DFT results

Task: estimate the DFT-PBEsol result for RuCo (P3m1).
Answer: cell volume per atom 12.0 A^3/atom

Q: What does MACE-MPA-0 (machine-learned potential) give for NiAs-type TiTe (P6$_3$/mmc)?
A: The cell volume per atom is 21.5 A^3/atom.
In experiments on TiTe (P63/mmc), the volume is 20.34 Å³/atom (diffraction).

Task: estimate the PBE+D3(BJ) result for Ga₄S₂SeTe (P3m1, No. 156) (+1.6% biaxial strain in the (0001) plane).
Answer: cell volume per atom 24.8 A^3/atom

Task: estimate the PET-MAD-S 1.6 (machine-learned potential) result for Ag$_2$InSn (P-6m2) (ε_[0001] = -1.5%, uniaxial).
Answer: cell volume per atom 21.3 A^3/atom